DFT results

We ran HSE06 on a 2D sheet of CdCl₄Mg and found that its IP is 8.9 eV.
When Cd4Se3Te (P3m1) (+3% uniaxial strain along [0001]) is calculated with r2SCAN, the strain averaged over the two transverse directions is -0.902 %.
We ran PBE on C₂NbTa (P-6m2, #187) (-1.2% isotropic strain within the (11-20) plane) and found that its strain along the (11-20) plane normal is 0.746 %.
We ran r2SCAN on LaLuO3 (P3m1) (+2% biaxial strain in the (0001) plane) and found that its calculated lowest direct bandgap is 4.796 eV. As measured, unstrained LaLuO3 (perovskite, Pnma) has an optical gap of 5.6 eV.
When Rh3Cu (Pmmm) is calculated with PBEsol, the incompressibility is 266 GPa.
When cubic AsB (F-43m, #216) is calculated with PET-MAD-S 1.6 (machine-learned potential), the incompressibility is 129 GPa. Experiment gives it a bulk modulus of 148 GPa (zinc blende).
We ran PBE on Cs₂F₃Rb (I4/mmm, #139) (+2.4% biaxial strain parallel to (110), zero out-of-plane strain) and found that its frequency of the lowest Γ-point optical mode (negative values denote imaginary frequencies) is 36.48 cm-1 and its average electronic part of the relative permittivity is 2.172.
When B2 MgSc (Pm-3m, #221) (ε_[110] = +2%, uniaxial) is calculated with PET-MAD-S 1.6 (machine-learned potential) (remark: without LO-TO splitting), the highest-frequency Γ mode without LO–TO splitting is 277 cm-1.